Calculated properties

Crystal	Space group	System	Theory	Remark	Volume [Å³/atom]	experiment
Al4SiC4	P63mc	under 1.5 GPa pressure	HSE06	-	11.1	Al4SiC4 (P63mc) at ambient pressure: volume = 11.20 Å³/atom (298 K, diffraction)
SrCuAsF	P4/nmm	-	r2SCAN	-	18.1	-
Ca5PdAg4	P4/mmm	+0.5% axial strain in the [100] direction	PBEsol	-	23.5	-
rhombohedral Bi2Te3	R-3m	+1.6% uniaxial strain along [0001]	rVV10	-	36.4	unstrained Bi2Te3 (R-3m): volume = 33.87 Å³/atom (diffraction)
Cd2Hg4S3Se3	Cm	-0.8% isotropic strain within the (100) plane	PBEsol	-	26.9	-
SnTe2	Pa-3	-1.5% isotropic strain within the (111) plane	HSE06	-	36.4	-
Sc2CuInO5	P3m1	under 9 GPa pressure	MACE-MPA-0 (machine-learned potential)	-	11.5	-
Co4PtNi	Pmm2	-	HSE12	doubtful: the cell isn't fully relaxed	12.8	-